Within TPSS, Ca1 Mn2 P2 (P-3m1, #164) (-0.75% strain applied along the [0001] axis) is found to have a density of states within about 0.2 eV of the Fermi energy of 0.607 states/eV per atom, a near-EF spin polarization of 16.56 % and a maximum local spin moment of 2.132 μ_B. As measured, unstrained Ca1 Mn2 P2 (P-3m1) has an ordered moment of 4.2 μB (single crystal, for Mn, 6 K, single-crystal neutron diffraction).